ReV (Imma) by vdW-DF3-opt1 → cell volume per atom 13.7 Å³ per atom
C34H54S2 (P-1) by rVV10 → cell volume per atom 8.0 Å³ per atom; vs experimental value: volume 8.61 Å³/atom (200 K, diffraction)
Li3PtNb2 (Pmm2) by PBEsol → cell volume per atom 15.6 Å³ per atom
Co2NbGe2 (I4/mmm) by HSE06 → cell volume per atom 13.5 Å³ per atom
RhTlS2 (R3m) by PET-OMAD-S (machine-learned potential) → cell volume per atom 19.7 Å³ per atom
Mg2SiO4 (dimagnesium silicate) (P-3m1) by r2SCAN → cell volume per atom 10.4 Å³ per atom; vs experimental value: Mg2SiO4 (Pnma): volume 10.37 Å³/atom (diffraction)
ordered TaW0.5Mo0.5Se4 (P-6m2), uniaxial [11-20] strain of +0.8% by r2SCAN+D3(BJ) → cell volume per atom 21.4 Å³ per atom
ordered Sn0.125Si0.875 (P-4m2) by r2SCAN → cell volume per atom 21.7 Å³ per atom
C7H5Sb (Pc) by r2SCAN+D3(BJ) → cell volume per atom 13.0 Å³ per atom
C4Br4S3 (P-1), at 3 GPa by rVV10 → cell volume per atom 19.6 Å³ per atom
γ-gallium monoselenide (R3m), under an applied pressure of 1.5 GPa by r2SCAN+rVV10 → cell volume per atom 23.5 Å³ per atom; vs experimental value: GaSe (P63/mmc) at ambient pressure: volume 24.13 Å³/atom (diffraction)
TbOF (Cmme) by r2SCAN (remark: doubtful: the cell isn't fully relaxed) → cell volume per atom 12.0 Å³ per atom
Zn4O3S (I-42m), uniaxial [110] strain of +0.8% by PET-OMat-S (machine-learned potential) → cell volume per atom 14.1 Å³ per atom
RhCu3Al3 (R3m) by HISS → cell volume per atom 13.5 Å³ per atom
Bi2ScSeS3Cl (Cm), +0.75% equibiaxial strain in (001) by PBEsol (remark: doubtful: it relaxed to a cell whose proportions differ from the given one's by over 8%) → cell volume per atom 23.1 Å³ per atom
AgAlF6 (R-3) by SevenNet-l3i5 (machine-learned potential) → cell volume per atom 13.0 Å³ per atom